DFT results

compound, space group, lab value, functional, formation energy [eV per atom]
TlNbWO6, F-43m, -, r²SCAN+U, -2.2
Mg3NiO4, I4/mmm, -, r²SCAN+U+rVV10, -2.6
CdSnTe2, I-42d, -, r²SCAN+rVV10, -0.2
La2MnTiO6, P21/c, -, r²SCAN+U, -3.4
TlMnBr3, Cmcm, -, r²SCAN+U+rVV10, -1.1
Na3PO4, Pmn21, "Na3PO4 (tetragonal, P-421c): formation enthalpy -1917 kJ/mol (298 K)", PBEsol, -2.2
Ti4Ru7As6, Im-3m, -, r²SCAN, -0.6
GeSe2, I-42d, GeSe2 (phase not stated): formation enthalpy -90 kJ/mol (298 K), HSE06, -0.3
half-Heusler niobium iron antimonide, -, -, HSEsol, -0.1
Hg2Ta3Se6, P3m1, -, r²SCAN+rVV10, -0.8
Zn4Te3S, Pmn2_1, -, r²SCANh, -0.7
ScRu2Ge2, I4/mmm, -, r²SCAN, -0.5
samarium pyrogermanate pyrochlore, -, -, r²SCAN, -2.8
Ac3Os, C2/m, -, r²SCAN, -0.1
TlNbSe3, P2_1/c, -, r²SCAN+rVV10, -0.8
NaBiGeS4, P4/nnc, -, r²SCAN+rVV10, -0.6
Li5SrMgBi2Sb, R3m, -, HSE06+D3, -0.8
IrO3 (iridium trioxide), P6_322, -, r²SCAN, -0.6
RuAl4, Cmmm, -, r²SCAN, -0.3
MnSiN2 (manganese silicon nitride), Pna2_1, -, r²SCAN, -1.0
RuZn5, Immm, -, r²SCAN, -0.1
Cr2NbN3, P6_3/mmc, -, r²SCAN, -1.0
Mg3Hf2N4, R-3m, -, r²SCAN, -1.4
BaCaMgTe3, Cmcm, -, r²SCAN, -1.7
tetragonal zinc phosphide, -, "formation enthalpy -173 kJ/mol (give or take 0.022, from black phosphorus, at 298 K, from electromotive forces of galvanic cells)", HSE06, -0.3
phenakite-type Be2GeO4, -, -, r²SCAN, -2.5
Sc2Ti3O9, Cc, -, r²SCAN, -3.5
Li4CuZn2Ge2C6, P-3m1, -, r²SCAN, -0.1
ZnBeSi2N4, I-4, -, r²SCAN, -1.1
Sc2NbN3, I4/mmm, -, r²SCAN, -1.9
Cu2SnSiS4, P3_1, -, HSE06, -0.5
Bi2Ti2O7 (bismuth pyrotitanate), P2_1, -, r²SCAN+U, -2.4